Simulation summary

Experiment gives Mg2GeO4 (spinel, Fd-3m) an optical gap of 5.1 eV (film, spectroscopic ellipsometry). According to PBE, neutral Li at an interstitial site (Liᵢ) in Mg₂GeO₄ (No. 164) (supercell of 28 atoms) has a theoretical largest spacing between adjacent energy levels near the Fermi level of 3.102 eV and a theoretical E_LUMO − E_HOMO of 0.000 eV.
At the PBEsol level, a film with its surfaces parallel to the (110) planes of AgSc (≈7 Å thick, Sc → Zn substitution at the outermost Sc sites) shows a mean NN distance of 2.724 angstrom, a vertical height h between the lowest and highest atoms of 4.472 angstrom and a shortest interatomic distance between a substituted site and the remainder of the film of 2.643 angstrom.
At the vdW-DF-C09 level, BaMn₂P₂(101) (No. 139) (3.6 Å thick film) shows a magnetic moment per atom of 1.18 Bohr magnetons per atom.
According to PET-OMat-S (machine-learned potential), a neutral Mo-site vacancy (V_Mo) (next to 6 Se) in MoSeTe (No. 187) (24-atom supercell, elemental reference states) (remark: doubtful: it includes the strain energy of another functional's geometry) has a defect formation energy of 4.60 eV.
In the lab, bulk AlN (hexagonal, P63mc) shows a band gap of 6.0 eV. According to PBE, w-AlN(112̄0) (9.3 Å thick film) has a theoretical smallest valence-to-conduction band gap at the same k-point of 3.044 eV.
According to PBEsol, Li₂AgSn₂(001) (No. 141) (9.9 Å thick film) has a density of states N(E) averaged over approximately E_F ± 0.2 eV of 0.524 states/eV per atom.
According to LDA, FeNiP₄(110) (No. 10) (10.0 Å thick film) (remark: doubtful) has a theoretical electronic band gap of 0.00 eV.
According to PET-OMAD-S (machine-learned potential), SnSi₇C₈ (No. 8) has an isotropic shear modulus μ (Hill approximation) of 152.5 GPa, a Hill-averaged Young's modulus of 365.0 GPa, an isotropic Poisson ratio (VRH) of 0.197 and a Vickers hardness H_V from an empirical formula of 23.02 GPa.
At the PBE+D4 level, SrGa₂In₂(010) (No. 44) (7.3 Å thick film) (remark: doubtful: it includes the strain energy of another functional's geometry) shows a surface energy per unit area of 0.67 J/m2.
According to RPBE, PdIr(101̄1) (No. 166) (7.1 Å thick film) (remark: doubtful: it includes the strain energy of another functional's geometry) has a surface energy per unit area of 1.93 J/m2.
According to r²SCAN, a neutral As-on-P antisite in SrPd2AsP (I4mm) (25-atom cell, from the pure elements) has a defect formation energy of 0.06 eV.
At the PET-OMat-S (machine-learned potential) level, chalcopyrite Ga₂PAs(110) (No. 122) (5.9 Å thick film) shows a surface energy per unit area of 0.67 J/m2.
According to PBE+D3(BJ), a neutral B-site vacancy (V_B) in GaBBi₂ (No. 156) (supercell of 36 atoms) has a density of states N(E) averaged over approximately E_F ± 0.4 eV of 0.227 states/eV per atom.
According to r²SCAN, ε-FeSi-type NiSi has a density of states N(E) averaged over approximately E_F ± 0.4 eV of 0.329 states/eV per atom.
At the PBEsol level, TiTaSi₄(010) (No. 38) (5.3 Å thick film) shows a mean NN distance of 2.487 angstrom, an extent of the slab's atomic coordinates along the surface normal of 3.826 angstrom and a minimum distance between any two atoms of 2.389 angstrom.
According to HSE03, Te-site Bi (Bi_Te) (site 1 of 2) in Mg₂STe (No. 8) (12.5% Bi-doped) has a theoretical largest spacing between adjacent energy levels near the Fermi level of 1.234 eV and a theoretical E_LUMO − E_HOMO of 0.000 eV.
According to PBE, Ga₄AlP₂Sb₃ (No. 1) has a unit-cell parameter a of 4.193 angstrom, a unit-cell parameter b of 7.233 angstrom, a lattice parameter c of 9.372 angstrom, a theoretical density of 4.690 g/cm3, a mean NN distance of 2.508 angstrom and an average distance from P to its 4 nearest neighbors of 2.444 angstrom.
When ZrN (Fm-3m) is measured, the formation enthalpy is -87 kcal/mol (298 K). At the PBE+rVV10L level, rocksalt ZrN (remark: doubtful: it includes the strain energy of another functional's geometry) shows a formation energy from the elements of -1.86 eV/atom.
According to PBE, M'-type LuTaO₄(010) (10.8 Å thick film) has a theoretical electronic band gap of 4.09 eV.
In experiments on Ga2AlN3 (alloy, P63mc), the band gap is 4.09 eV (film, photoluminescence peak). At the PBEsol level, Ga-site Zr (Zr_Ga) in Ga₂AlN₃ (No. 71) (sublattice concentration 1/10) shows a theoretical largest spacing between adjacent energy levels near the Fermi level of 1.513 eV and a theoretical E_LUMO − E_HOMO of 0.000 eV.
According to PBE, a neutral Al-on-Zr antisite (8-fold site) in Zr4Al3 (Cmmm) (28-atom cell) has an average displacement of first-nearest-neighbor atoms away from the defect site of 0.015 angstrom and a max. displacement of host atoms of 0.093 angstrom.
Measurements on GaSe (phase not stated) find an electron affinity of 3.35 eV. At the PBE level, a sheet of delta-GaSe (P63mc) (1 layer) shows an electron affinity (EA) of 3.81 eV.
According to PBE, Sn-site Sb (Sb_Sn) (site 3 of 3) in HfSn₃S₈ (No. 8) (sublattice concentration 1/6) (remark: doubtful: it includes the strain energy of another functional's geometry) has a substitution energy E_sub of 0.79 eV.
Experimentally, bulk ZnSe (F-43m) has a band gap of 2.6 eV (0 K). At the HSE06 level, zincblende ZnSe(110) (12.2 Å thick film) shows a theoretical electronic band gap of 2.71 eV.